hexagonal zinc selenide (11-20) surface, 10.1 Å film
functional: DFT-PBE
mean nearest-neighbour distance: 2.436 angstrom
distance between the top and bottom atomic planes of the slab: 8.385 angstrom
closest atom–atom distance: 2.394 angstrom

NiSi2 (nickel disilicide), (111) thin film, about 12 Å thick, with Ti for the outermost Si
functional: WC
maximum site-projected spin moment: 0.000 μ_B

ordered Ge0.375Si0.625 (C2/c, no. 15), neutral Ge antisite on the Si site (site 3 of 3), 32-atom cell
functional: HSE06@PBE
calculated largest Eg near the Fermi energy: 1.134 eV
calculated energy gap between occupied and unoccupied states: 1.134 eV

AuIn2Sn2 (Fmm2)
functional: DFT-PBEsol
min. optical phonon freq. at Γ (imag. as negative): 30.21 1/cm

Mg2ZnO3 (P-3m1, no. 164), neutral Zn monovacancy, under +3% of biaxial strain in the (0001) plane ({111} on the underlying cubic axes), 24-atom cell
functional: DFT (LDA)
total spin magnetic moment of the cell: 1.994 μ_B
maximum site-projected spin moment: 0.191 μ_B

cerussite (PbCO3) (Pnma)
functional: DFT-PBEsol
atomic volume: 13.3 Å^3/atom
observed: volume = 13.50 Å³/atom (diffraction)

ThRu2Ge2 (100) surface (I4/mmm, no. 139), 8.5 Å film
functional: MACE-MPA-0 (machine-learned potential)
γ_surf: 1.58 J m-2

HfVTe4 (P2/m, no. 10), two-dimensional structure, 1 layer
functional: rev-vdW-DF2
N(E) within ~0.2 eV of EF: 0.547 states/eV per atom
spin polarization around the Fermi energy: 62.47 %
maximum site-projected spin moment: 1.455 μ_B

ThRhSi3 (100) surface (I4mm, no. 107), 8.5 Å film
functional: DFT (LDA)
work function φ: 4.10 eV

ThBiSe (101) surface (P4/nmm, no. 129), 11.6 Å film
functional: DFT-r2SCAN
mean nearest-neighbour distance: 3.043 angstrom
distance between the top and bottom atomic planes of the slab: 10.69 angstrom
closest atom–atom distance: 2.895 angstrom

SnGeSSe (11-20) surface (R3m, no. 160), 4.0 Å film
functional: DFT-PBEsol
γ_surf: 0.22 J m-2

TaNbC2 (R-3m), (10-10) surface, 5.4 Å film
functional: DFT-PBE
N(E) within ~0.2 eV of EF: 0.373 states/eV per atom

Hf2ZrTiS8 (P2/m, no. 10), two-dimensional structure, 3 layers
functional: r2SCAN+rVV10
electron affinity: 5.66 eV

VTiGe2 (Immm, no. 71)
functional: DFT-PBEsol
N(E) within ~0.2 eV of EF: 0.622 states/eV per atom
average band velocity magnitude at EF: 3.899 10⁵ m/s

Sc2YInAl2N6 (P1, no. 1), neutral Sc monovacancy (site 2 of 2), 36-atom cell, from the pure elements
functional: r2SCAN+D3(BJ)
remark: doubtful: it includes the strain energy of another functional's geometry
E_form: 9.75 eV

Sb2Se2Te (R3m, no. 160), two-dimensional structure, 2 layers
functional: DFT-HSE06
calculated bandgap: 0.53 eV

Cd10SeSTe8 (Pm, no. 6)
functional: PBE+D4
hole effective mass (harmonic mean over directions): 0.135 m₀
enthalpy of mixing ΔH_mix from the Cm end members Cd5STe4 and Cd5SeTe4: -0.579 meV/atom

LuAlO3 (LuAP) (R3c, no. 161)
functional: HSE06@PBE
calculated bandgap: 6.98 eV

scheelite-type PbWO4 (I41/a), Cl substituting for O, 1 in 16
functional: revPBE
calculated largest Eg near the Fermi energy: 2.395 eV
calculated energy gap between occupied and unoccupied states: 0.430 eV
observed: undoped PbWO4 (I41/a): band gap = 4.7 eV (thermoluminescence and photocurrent)

Mg6CdHgF16 (C2/m, no. 12)
functional: DFT-r2SCAN
mean bond length at the Cd site for 6-fold coordination: 2.225 angstrom
mean bond length at the Hg site for 6-fold coordination: 2.288 angstrom

IrPd2 (Cmmm), (010) surface, 11.6 Å film
functional: DFT-PBEsol
γ_surf: 2.77 J m-2

wurtzite CdSe (P63mc), (11-20) surface, 4.3 Å film
functional: DFT-PBEsol
mean nearest-neighbour distance: 2.555 angstrom
distance between the top and bottom atomic planes of the slab: 2.579 angstrom
closest atom–atom distance: 2.555 angstrom

Al4PAs3 (Amm2)
functional: SevenNet-l3i5 (machine-learned potential)
atomic volume: 22.7 Å^3/atom

Rh3Si2 (0001) surface (P-3m1, no. 164), 15.1 Å film
functional: DFT-PBE
N(E) within ~0.2 eV of EF: 0.451 states/eV per atom